Q: What does HSE06 hybrid DFT give for Pb4SSe2Te in P2/m (+1.6% biaxial strain in the (001) plane, other dimensions held)?
A: The calculated minimum direct energy gap is 0.751 eV.

Q: What does HSE06+D3 give for alpha-O in C2/m (at 6 GPa)?
A: The magnetization M is 1.00 μ_B/atom.

Q: What does BEEF-vdW give for CoB in No. 62?
A: The lowest q = 0 optical phonon frequency ν_opt (minus sign if imaginary) is 201.0 1/cm.

Q: What does SevenNet-0 (machine-learned potential) give for CoNiGeSi in Pmc21?
A: The isotropic shear modulus μ (Hill approximation) is 43.67 GPa, the Young's modulus E in the Hill approximation is 120.2 GPa, the Hill-averaged Poisson ratio is 0.376, the longitudinal wave velocity of the polycrystalline aggregate is 5.518 km/s, the S-wave velocity of the polycrystalline material is 2.461 km/s and the θ_D from elastic constants is 355.5 K.

Q: What does RPA@r²SCAN give for Zn2GeO4 in No. 121?
A: The formation energy per atom is -1.78 eV/atom.

Task: estimate the r2SCAN meta-GGA result for Ta8Al in No. 139.
Answer: lowest q = 0 optical phonon frequency ν_opt (minus sign if imaginary) 67.05 1/cm

Task: estimate the r2SCAN meta-GGA result for Cd4MgS4Se in No. 160 (+2.4% biaxial strain in the (11-20) plane).
Answer: lowest q = 0 optical phonon frequency ν_opt (minus sign if imaginary) 29.24 1/cm

Task: estimate the r2SCAN meta-GGA result for Cu2ZnHfSe4 in No. 121.
Answer: lowest q = 0 optical phonon frequency ν_opt (minus sign if imaginary) 51.53 1/cm

Task: estimate the DFT (PBEsol) result for CaMgTe2 in No. 166.
Answer: average electron effective mass 0.32 m_e

Task: estimate the HSE06 hybrid DFT result for Ca3PbF8 in No. 221 (+1.6% biaxial strain in the (001) plane).
Answer: calculated minimum direct energy gap 6.961 eV

Q: What does AM05 give for Cd3HgZn2Te6 in No. 156 (remark: doubtful: it includes the strain energy of another functional's geometry)?
A: The formation energy per atom is -0.34 eV/atom.

Task: estimate the HSE03 result for CrAlH6 in No. 148.
Answer: magnetization M 0.38 μ_B/atom

Q: What does HSE06 hybrid DFT give for Mg2PdZn in Immm?
A: The calculated energy band gap is 0.00 eV.

Q: What does rMS-RPBEl give for PtAs in No. 164?
A: The electronic DOS in a window of about ±0.2 eV centered on the Fermi energy is 0.351 states/eV per atom and the average band velocity magnitude at E_F is 9.227 10⁵ m/s.

Q: What does LDA+U give for FePTe in No. 14?
A: The calculated energy band gap is 1.11 eV.

Q: What does GFN1-xTB (tight binding) give for InGa4P2As3 in No. 160 (+2.4% biaxial strain in the (0001) plane)?
A: The cell volume per atom is 24.4 Å3/atom.

Task: estimate the r2SCAN meta-GGA result for LaYInGa in P4mm.
Answer: basal-plane ρλ 18.49 10⁻¹⁶ Ω m² and bulk resistivity × MFP, c direction 24.82 10⁻¹⁶ Ω m²

Q: What does DFT (PBEsol) give for SbInO3 in No. 161?
A: The maximum zone-centre phonon frequency ω_max of the modelled cell is 654.0 1/cm.

Task: estimate the r2SCAN meta-GGA result for SrAlZn2Si2 in No. 164 (on the lattice of SrMgZn2Si2).
Answer: electronic DOS in a window of about ±0.2 eV centered on the Fermi energy 0.237 states/eV per atom, direction-averaged Drude plasma frequency 5.604 eV, Drude plasma frequency for light polarized in the basal plane 6.664 eV, Drude plasma energy ħω_p along the c axis 2.325 eV, product of resistivity and electron mean free path, averaged over directions 17.24 10⁻¹⁶ Ω m² and basal-plane ρλ 12.50 10⁻¹⁶ Ω m²

Task: estimate the PET-OMat-S (machine-learned potential) result for Mg3TeS2 in No. 36.
Answer: S-wave velocity of the polycrystalline material 2.429 km/s and θ_D from elastic constants 273.2 K

Task: estimate the PET-OMat-S (machine-learned potential) result for CdZn4SeTe4 in No. 160.
Answer: formation energy per atom -0.49 eV/atom

Task: estimate the PET-OMat-S (machine-learned potential) result for PdNi2Ge4 in No. 166 (remark: without LO-TO splitting).
Answer: maximum zone-center phonon frequency (no LO-TO splitting) 251 1/cm

Q: What does DFT-LDA give for Y4AuZn in No. 123?
A: The formation energy per atom is -0.39 eV/atom.

Q: What does r²SCAN+SOC give for LaTiPd2 in No. 123?
A: The cell volume per atom is 19.5 Å3/atom.

Measurements on Au5Sn (R32) at ambient pressure find a volume of 17.88 Å³/atom (diffraction).
Q: What does PET-OMAD-S (machine-learned potential) give for Au5Sn in No. 155 (at 15 GPa)?
A: The cell volume per atom is 16.3 Å3/atom.

Task: estimate the RPA@r²SCAN result for Ta2Nb3V in No. 166.
Answer: formation energy per atom 0.09 eV/atom

Task: estimate the vdW-DF-cx result for CaCd3Ru2Zn6 in No. 160.
Answer: electronic DOS in a window of about ±0.4 eV centered on the Fermi energy 0.431 states/eV per atom

Task: estimate the PBEsol+D3(BJ)-ATM result for Cu2ScAlCl8 in C2 (remark: doubtful).
Answer: average electron effective mass 5.46 m_e

Q: What does DFT (PBEsol) give for PdPt2Al3 in No. 123?
A: The formation energy per atom is -0.93 eV/atom.

Task: estimate the r2SCAN meta-GGA result for Mg2Zn3S3Te2 in No. 160.
Answer: average electron effective mass 0.23 m_e

Task: estimate the DFT (PBEsol) result for Ga2Se2Te in No. 109 (+0.5% uniaxial strain along [001]).
Answer: strain energy 0.081 meV/atom and uniaxial stress (tension positive) 0.182 GPa

Q: What does HSE06+D3(BJ) give for LiTeO3F in No. 12?
A: The maximum zone-centre phonon frequency ω_max of the modelled cell is 921.0 1/cm.